Simulation summary

| Compound | Space group | System | Method | Average volume per atom [A^3/atom] | experiment |
|---|---|---|---|---|---|
| β-tellurium trioxide | - | - | r²SCAN+rVV10 | 11.3 | volume = 11.27 Å³/atom (diffraction) |
| AlInSe$_{3}$ | P6$_{1}$ | - | DFT-r2SCAN | 27.3 | - |
| FeMgGe$_{2}$O$_{6}$ | C2/c | - | r²SCAN+U | 11.2 | - |
| Rb2Zn5As4 | Cmcm | - | r²SCAN+rVV10 | 21.7 | volume = 22.12 Å³/atom (173 K, diffraction) |
| ZnHo$_{2}$S$_{4}$ | Pnma | - | DFT-r2SCAN | 23.6 | - |
| Ir$_{7}$Ti | Fm$\bar{3}$m | - | DFT-r2SCAN | 14.2 | - |
| Y2HfCu4Ge4 | Imm2 | - | DFT-r2SCAN | 16.7 | - |
| Pd$_{5}$AgTe$_{8}$ | F$\bar{4}$3m | - | DFT-r2SCAN | 26.1 | - |
| Ti$_{12}$ZnSr$_{7}$O$_{32}$ | Cm | - | DFT-HSE06 | 13.2 | - |
| Pr2Mn3Cu9As7 | P-6 | - | DFT-r2SCAN | 16.1 | volume = 16.13 Å³/atom (173 K, diffraction) |
| Bi$_{4}$Au$_{3}$Y$_{3}$ | I$\bar{4}$3d | - | DFT-r2SCAN | 25.9 | - |
| niobium indium carbide MAX phase | - | - | DFT-r2SCAN | 15.8 | - |
| RuZr$_{7}$Ba$_{16}$O$_{32}$ | P4/mmm | - | r²SCAN0 | 16.5 | - |
| Al$_{16}$HoSr$_{7}$Si$_{16}$O$_{64}$ | P$\bar{3}$ | - | DFT-r2SCAN | 13.5 | - |
| wurtzite CoO | P63mc | - | r²SCAN+U | 11.9 | CoO (Fm-3m): volume = 9.68 Å³/atom (diffraction) |
| Nb$_{12}$Ga$_{3}$LuO$_{36}$ | Cm | - | r²SCANh | 12.2 | - |
| InZn$_{2}$PN$_{4}$ | Pmn2$_{1}$ | - | DFT-HSE06 | 11.5 | - |
| RbBS2 | R-3c | - | r²SCAN+rVV10 | 26.5 | volume = 26.48 Å³/atom (diffraction) |
| FeSi-type GaPt | - | - | DFT-r2SCAN | 14.9 | - |
| Mg16Ti7SiO32 | C2 | - | r²SCANh | 10.5 | - |
| GaHgSbTe | Pmn2$_{1}$ | - | DFT-r2SCAN | 31.9 | - |
| ZnYCsSe$_{3}$ | Cmcm | - | r²SCAN+rVV10 | 29.6 | volume = 29.82 Å³/atom (153 K, diffraction) |
| Ta2Rh5Ge | Pbam | - | revTPSS | 14.4 | - |
| AlSr$_{2}$O$_{3}$Br | P2$_{1}$/c | - | DFT-r2SCAN | 19.5 | - |
| GeNbTe$_{6}$ | C2/m | - | r²SCAN+D4 | 29.6 | - |
| VSbO$_{5}$ | Pnma | - | r²SCAN+U | 16.0 | - |
| ZnTe (zinc telluride) | P4/nmm | - | r²SCAN+D4 | 28.0 | ZnTe (F-43m): volume = 28.22 Å³/atom (diffraction) |
| La$_{4}$O | Pm$\bar{3}$m | - | r²SCAN+rVV10 | 27.6 | - |
| Ga$_{2}$Pd$_{13}$ | P$\bar{1}$ | - | DFT-r2SCAN | 14.8 | - |
| Lu2Ru2O7 | Fd-3m | - | DFT-r2SCAN | 11.5 | - |
| Ca12Bi7Ge12SbO48 | R3 | no spin | r²SCANh | 13.5 | - |
| Al$_{2}$Nb$_{3}$HfC$_{2}$ | P3m1 | - | DFT-r2SCAN | 15.0 | - |